Calculated properties

GW (G0W0@PBE) run on WSSe (space group P-3m1), +2.4% strain along the [1-100] axis, no transverse cell relaxation finished: computed VBM–CBM gap = 1.12 eV; vs measured: WSSe (P3m1): optical gap 1.89 eV (film, 1 layer, 4 K, reflectance contrast and photoluminescence)
HSE06@PBE run on SnTe, sheet finished: electron affinity (EA) = 3.25 eV
GGA-PBE run on AgHfS2 (space group R3m) finished: E_f = -0.92 eV/atom
r²SCAN run on Na2TaNbSe6 (space group R3) finished: me* = 0.53 m0
vdW-DF2 run on ZnSiO3 (space group C2/m), -1.6% (010) biaxial strain finished: atomic volume = 10.1 Å³/atom; vs measured: unstrained ZnSiO3 (C2/c): volume 11.05 Å³/atom (diffraction)
DFT-LDA run on Ta3SbO10 (space group Pmm2) finished: mass per unit volume = 7.259 g/cc, mean nearest-neighbour distance = 1.917 Å, lattice parameter a = 3.815 Å, unit cell dimension b = 3.823 Å, cell parameter along the c axis = 12.93 Å, mean Sb-site bond distance (CN = 6) = 1.968 Å
GGA-PBEsol run on zinc-blende AlP (space group F-43m), +1% biaxial strain in the (111) plane (remark: without LO-TO splitting) finished: highest Γ-point phonon frequency = 429 cm^-1; vs measured: unstrained AlP (zincblende, F-43m): zone-centre TO phonon 54.5 meV
HSE run on Li5NCl2 (space group R-3m), +1.5% strain applied along the [1-100] axis finished: computed VBM–CBM gap = 3.13 eV